Calculated properties

Q: What does PW91 give for Ti4SiPd (P-6m2)?
A: The volume per atom is 16 Å3/atom.

Task: estimate the MACE-MPA-0 (machine-learned potential) result for L10 CoPt.
Answer: volume per atom 14 Å3/atom
Experimentally, it has a volume of 13.34 Å³/atom (diffraction).

Task: estimate the PBEsol result for TlIn₃S₄ (I-42m).
Answer: volume per atom 24 Å3/atom

Task: estimate the PBE result for ordered Zr₀.₂₅Ti₀.₇₅B₂ (P6/mmm).
Answer: volume per atom 9 Å3/atom

Q: What does PBE+D3(BJ) give for HfTaPtSe₆ (Cm)?
A: The volume per atom is 22 Å3/atom.

Q: What does PET-OMAD-S+D3(BJ) (machine-learned potential) give for zinc-blende ZnS (F-43m)?
A: The volume per atom is 19 Å3/atom.
Experimentally, it has a volume of 19.09 Å³/atom (diffraction).

Task: estimate the PBEsol result for Al₂CTe (R3m).
Answer: volume per atom 19 Å3/atom

Task: estimate the PBE result for CuAgO (Cmme).
Answer: volume per atom 16 Å3/atom

Q: What does MACE-MPA-0 (machine-learned potential) give for molybdenum phosphide (P6₃/mmc)?
A: The volume per atom is 14 Å3/atom.
Experimentally, MoP (P-6m2) has a volume of 14.35 Å³/atom (diffraction).

Task: estimate the PBEsol result for GeSiCSn (P3m1).
Answer: volume per atom 18 Å3/atom

Task: estimate the GFN1-xTB (tight binding) result for β-Sn (I41/amd).
Answer: volume per atom 22 Å3/atom
Experimentally, it has a volume of 27.06 Å³/atom (298 K, diffraction).

Task: estimate the PBE result for ZrNbN₂ (P-6m2).
Answer: volume per atom 11 Å3/atom

Q: What does PBE give for PtNiAl₃ (P3m1)?
A: The volume per atom is 15 Å3/atom.

Task: estimate the MACE-MPA-0 (machine-learned potential) result for IrPd3 (P21/m).
Answer: volume per atom 15 Å3/atom

Q: What does r2SCAN+D3(BJ) give for In3GaSe3S (Cm)?
A: The volume per atom is 27 Å3/atom.

Task: estimate the MACE-MPA-0 (machine-learned potential) result for TiNbC₂ (P4/mmm).
Answer: volume per atom 11 Å3/atom

Task: estimate the WC result for NiRu (R-3m).
Answer: volume per atom 12 Å3/atom

Task: estimate the PBE result for HfNbO4 (I41/a).
Answer: volume per atom 11 Å3/atom

Q: What does PBEsol give for InN (F-43m)?
A: The volume per atom is 15 Å3/atom.
In the lab, InN (P63mc) shows a volume of 15.39 Å³/atom (diffraction).

Task: estimate the PBEsol result for InGa₂AlAsN₃ (Cm).
Answer: volume per atom 16 Å3/atom

Q: What does r2SCAN give for SnPbGe₆Te₈ (Cm)?
A: The volume per atom is 30 Å3/atom.

Q: What does PBE give for B1 hafnium nitride?
A: The volume per atom is 12 Å3/atom.
As measured, HfN (Fm-3m) has a volume of 11.53 Å³/atom (diffraction).

Q: What does r2SCAN give for AuTeI (P2₁/c)?
A: The volume per atom is 35 Å3/atom.
Experiment gives AuTeI (P21/c) a volume of 32.36 Å³/atom (diffraction).

Q: What does r2SCAN give for ordered Sr₂AlTa₀.₅Nb₀.₅O₆ (I4/mmm)?
A: The volume per atom is 12 Å3/atom.